crystal; space group; case; theory; remark; result; experimental value
tetragonal ClCoIO2Sr2; I4mm; -; HSE06; -; magnetic moment per atom 0.43 μB/atom; -
hexagonal SiSn; P6_3mc; +2% biaxial strain in the (0001) plane; WC; without LO-TO splitting; ω_max(Γ) 336 1/cm; -
hexagonal AlC2InV4; P-6m2; at 9 GPa; r2SCAN; -; near-Fermi-level density of states (DOS, window half-width ≈ 0.2 eV) 0.583 states/eV per atom; -
tetragonal iron hemiboride; I4/mcm; at 4.5 GPa; PET-OMat-S (machine-learned potential); -; volume 8.9 Å^3/atom; Fe2B (I4/mcm) at ambient pressure: volume = 9.24 Å³/atom (diffraction)
orthorhombic vanadium monotelluride; Cmcm; -2% biaxial strain in the (001) plane; PBEsol+DMFT; -; "largest lasting magnetic moment of any d shell in the paramagnetic regime 2.781 μB; highest instantaneous on-site magnetic moment of the d electrons 3.022 μB"; -
trigonal NbSe8Sn3; P-3m1; -; rev-vdW-DF2; -; "ρ 5.951 g/cm³; mean nearest-neighbour distance 2.707 Å; lattice constant a 3.768 Å; lattice parameter c 24.52 Å; mean Nb-site bond distance (CN = 6) 2.668 Å"; -
hexagonal OSb3Se3; P6_3/m; on the lattice of Bi3Se3O; PBEsol; doubtful; near-Fermi-level density of states (DOS, window half-width ≈ 0.4 eV) 0.290 states/eV per atom; -
monoclinic AgCd2SbSe4; Cm; -; PBEsol; doubtful; conduction-band effective mass 0.38 m_0; -
TaNbVWTe8; Cm; -; LDA; -; magnetic moment per atom 0.11 μB/atom; -
rhombohedral Hf2Mn3Re; R-3m; -; LDA; -; magnetic moment per atom 0.43 μB/atom; -
Sb2SSe2; R3m; -; HSE12s; -; computed direct band gap 0.671 eV; Sb2SSe2 (alloy, Pnma): band gap = 1.25 eV (nanostructure, optical absorption)
tetragonal CrNi2Rh; P4/mmm; -; r2SCAN; doubtful; magnetic moment per atom 0.35 μB/atom; -
monoclinic CrInO2; C2/m; -; r2SCAN; -; "near-Fermi-level density of states (DOS, window half-width ≈ 0.4 eV) 0.052 states/eV per atom; largest atomic spin magnetic moment 2.808 μB"; -
monoclinic SSe5SnZr2; Cm; +1.6% biaxial strain in the (001) plane, other dimensions held; r2SCANh; -; computed direct band gap 1.059 eV; -
monoclinic Al3InSTe5; Cm; at 1.5 GPa; r2SCAN+rVV10; -; computed direct band gap 0.872 eV; -
monoclinic Mg2SSe4TeZn4; Cm; -; PBEsol+D3(BJ); -; computed direct band gap 1.425 eV; -
orthorhombic Al5As5GaSb; Pmm2; +3% shear strain between [100] and [010]; PBEsol; -; "harmonic mean of the directional hole effective masses 0.212 m_0; total energy per atom referenced to zero strain 1.769 meV per atom; shear stress component 0.791 GPa"; -
orthorhombic Cu2HgO4Si; Pmn2_1; -; BEEF-vdW; -; volume 12.8 Å^3/atom; -
monoclinic CdMg2Se4Sn; C2/m; -; PBEsol; -; θD from elastic constants 289.4 K; -
CrMnF6; R-3; -; SevenNet-0 (machine-learned potential); -; volume 13.4 Å^3/atom; -
tetragonal AlBN2; P-4m2; +3% biaxial strain in the (110) plane; GW (G0W0 from PBE); -; computed energy gap 3.77 eV; -
orthorhombic tristrontium diarsenide; Fdd2; -; PBEsol; -; ΔE relative to P-3m1 83.58 meV per atom; -
tetragonal CrMn8Ti6V; I4/mmm; -; HSE06; -; volume 12.4 Å^3/atom; -
orthorhombic Co4Cu3Fe; Pmmm; +3% biaxial strain in the (100) plane; PET-OMat-S (machine-learned potential); -; volume 11.5 Å^3/atom; -
Mg4Pt2GaGe; P-6m2; -; PBEsol; -; E_f -0.63 eV/atom; -
monoclinic Ag2GeS3; Cc; -1.5% biaxial strain in the (001) plane; r2SCAN; -; volume 21.8 Å^3/atom; unstrained Ag2GeS3 (Cmc21): volume = 22.06 Å³/atom (diffraction)
orthorhombic CuGaSe4Zn2; Amm2; -; r2SCAN-L; doubtful: it includes the strain energy of another functional's geometry; relative energy vs. I-42m ordering 41.82 meV per atom; -
tetragonal Al2Ga2N7Sc3; I4mm; -; r2SCAN; -; "ρ 5.005 g/cm³; mean nearest-neighbour distance 2.065 Å; lattice constant a 3.077 Å; lattice parameter c 29.87 Å; first-shell ⟨d⟩ at the Al site 2.099 Å"; -
tetragonal bismuth oxyselenide; I4/mmm; -0.75% uniaxial strain along [100]; OFR2; -; computed direct band gap 1.479 eV; -
tetragonal MgNa2Se4Si; I-42m; -; PBEsol; -; "ρ 3.154 g/cm³; mean nearest-neighbour distance 2.463 Å; lattice constant a 5.687 Å; lattice parameter c 13.49 Å; mean Na-site bond distance (CN = 4) 2.827 Å"; -
B2 cobalt monosilicide; -; +0.8% uniaxial strain along [001]; r2SCAN; -; volume 10.6 Å^3/atom; -
monoclinic C8H6S2; P2_1/c; -; DD-r2SCANH; -; computed direct band gap 4.851 eV; -